{"compound": "HgN4H8Cl2", "space_group": "C2/m", "method": "PET-OMat-S+D3(BJ) (machine-learned potential)", "remark": "without LO-TO splitting", "highest phonon wavenumber at q = 0 (without LO–TO splitting) [cm⁻¹]": 3361}
{"compound": "Y8InSb3Te4", "space_group": "#166", "method": "MACE-MPA-0 (machine-learned potential)", "V/N [Å^3/atom]": 30}
{"compound": "cyclododecasulfur (S)", "system": "ε_biax = +0.8% in the (010) plane", "method": "r2SCAN+D3(BJ)", "energy relative to the unstrained structure [meV atom⁻¹]": 0.031, "average in-plane stress (σ_xx + σ_yy)/2 (tensile > 0) [GPa]": 0.166}
{"compound": "Be2HgZnTeSe3", "space_group": "Cm", "system": "+0.8% biaxial strain in the (001) plane", "method": "DFT (r2SCAN)", "V/N [Å^3/atom]": 23}
{"compound": "Mg2Pt2Ga", "space_group": "#71", "method": "PET-MAD-S 1.6 (machine-learned potential)", "E_f [eV/atom]": -0.9}
{"compound": "C54H58Sn2", "space_group": "#2", "method": "r2SCAN+D3(BJ)", "calculated energy gap [eV]": 0.8}
{"compound": "CoAg7", "space_group": "#225", "system": "at the lattice parameters of CoPd7", "method": "hybrid DFT (HSE06)", "remark": "doubtful", "Voigt–Reuss–Hill shear modulus [GPa]": 63.69, "Young's modulus (Voigt–Reuss–Hill average) [GPa]": 173.0, "C11 [GPa]": 249.4, "C12 [GPa]": 180.6, "C44 [GPa]": 96.15, "ν_H": 0.358}
{"compound": "Hf2Zr2TiSe10", "space_group": "#160", "method": "MACE-MPA-0 (machine-learned potential)", "E_f [eV/atom]": -1.0}
{"compound": "Ca2Al3Ga5", "space_group": "#38", "method": "optPBE-vdW", "E_f [eV/atom]": -0.3}
{"compound": "LaZnGe", "space_group": "#194", "system": "at the lattice parameters of CaZnGe", "method": "optB88-vdW", "mean density of states in a window of roughly ±0.2 eV centred on E_F [states/eV per atom]": 0.875}
{"compound": "Mg2Au3Ag4", "space_group": "C2/m", "method": "SevenNet-0 (machine-learned potential)", "Voigt–Reuss–Hill shear modulus [GPa]": 15.25, "Young's modulus (Voigt–Reuss–Hill average) [GPa]": 43.24, "ν_H": 0.418, "polycrystalline longitudinal sound velocity [km s⁻¹]": 3.142, "shear sound speed (polycrystalline) [km s⁻¹]": 1.180, "Debye characteristic temperature from elastic data [K]": 152.0}
{"compound": "Au2Cu3NiBi2", "space_group": "Amm2", "method": "MACE-MPA-0 (machine-learned potential)", "E_f [eV/atom]": 0.1}
{"compound": "In2CuO4", "space_group": "#139", "method": "DFT-PBEsol", "V/N [Å^3/atom]": 11, "experiment": "volume = 13.51 Å³/atom (diffraction)"}
{"compound": "VW2Pd12", "space_group": "#87", "method": "SevenNet-0 (machine-learned potential)", "V/N [Å^3/atom]": 15}
{"compound": "Sr3Zn", "space_group": "#123", "system": "ε_biax = +3% in the (001) plane", "method": "AM05", "mean density of states in a window of roughly ±0.2 eV centred on E_F [states/eV per atom]": 1.009, "mean carrier speed at the Fermi energy [10⁵ m/s]": 3.254}
{"compound": "SnGe4S5", "space_group": "#71", "method": "DFT (r2SCAN)", "V/N [Å^3/atom]": 21}
{"compound": "CAsF5N2OSe2", "space_group": "#14", "method": "HSE06+D3", "average distance from the Se site to its 2 nearest neighbors [Å]": 1.785}
{"compound": "C10H8As3O6Ta", "space_group": "#5", "method": "HISS", "calculated minimum direct energy gap [eV]": 2.771}
{"compound": "Nb4AlSn", "space_group": "I422", "method": "DFT-PBEsol", "E_f [eV/atom]": -0.1}
{"compound": "CO2", "space_group": "#136", "method": "DFT (LDA)", "remark": "doubtful: it includes the strain energy of another functional's geometry", "relative energy vs. the Pa-3 polymorph [meV atom⁻¹]": 5.64}
{"compound": "La2TaNbN4O2", "space_group": "Pm", "method": "DFT (r2SCAN)", "electron effective mass [m_e]": 0.80}
{"compound": "Ge2Te", "space_group": "#63", "system": "at the lattice parameters of Si2Te", "method": "r2SCAN+rVV10", "mean nearest-neighbour distance [Å]": 2.470, "average distance from the Ge site to its 4 nearest neighbors [Å]": 2.460}
{"compound": "Ta2RhTe6", "space_group": "C2/m", "method": "hybrid DFT (HSE06)", "mean density of states in a window of roughly ±0.2 eV centred on E_F [states/eV per atom]": 0.417}
{"compound": "Hf2VCr2N5", "space_group": "#160", "method": "DFT (r2SCAN)", "remark": "doubtful", "mean density of states in a window of roughly ±0.2 eV centred on E_F [states/eV per atom]": 0.318, "spin polarization ratio near the Fermi energy [%]": -83.99}
{"compound": "Mg6S5Se", "space_group": "#12", "method": "vdW-DF2", "frequency of the lowest Γ-point optical mode (negative values denote imaginary frequencies) [cm⁻¹]": 119.8}
{"compound": "In5GaAl2N2P6", "space_group": "#8", "system": "+2% strain applied along the [001] axis", "method": "DFT-PBEsol", "V/N [Å^3/atom]": 21}
{"compound": "C8H16N2O8S2", "space_group": "#2", "system": "at p = 2 GPa", "method": "r2SCAN+D3(BJ)", "remark": "without LO-TO splitting", "highest phonon wavenumber at q = 0 (without LO–TO splitting) [cm⁻¹]": 3402}
{"compound": "Au4AgCuAl2", "space_group": "R-3m", "method": "vdW-DF3-opt1", "mean density of states in a window of roughly ±0.2 eV centred on E_F [states/eV per atom]": 0.258}
{"compound": "HfPtSe2Te2", "space_group": "#164", "method": "vdW-DF-cx", "mean density of states in a window of roughly ±0.2 eV centred on E_F [states/eV per atom]": 0.205}
{"compound": "CdTi2C", "space_group": "#166", "method": "PET-OMat-S (machine-learned potential)", "frequency of the lowest Γ-point optical mode (negative values denote imaginary frequencies) [cm⁻¹]": 86.90}
{"compound": "Rb3ErV2O8", "space_group": "P-3m1", "system": "+2.4% biaxial strain in the (11-20) plane, other dimensions held", "method": "hybrid DFT (HSE06)", "remark": "not the ground state", "largest on-site spin moment [μ_B]": 2.958}
{"compound": "VPtSe3Te", "space_group": "Cm", "system": "+3% biaxial strain in the (100) plane, other dimensions held", "method": "r2SCAN+D3(BJ)", "largest on-site spin moment [μ_B]": 1.428, "energy relative to the unstrained structure [meV atom⁻¹]": 18.86, "average in-plane stress (σ_xx + σ_yy)/2 (tensile > 0) [GPa]": 4.255}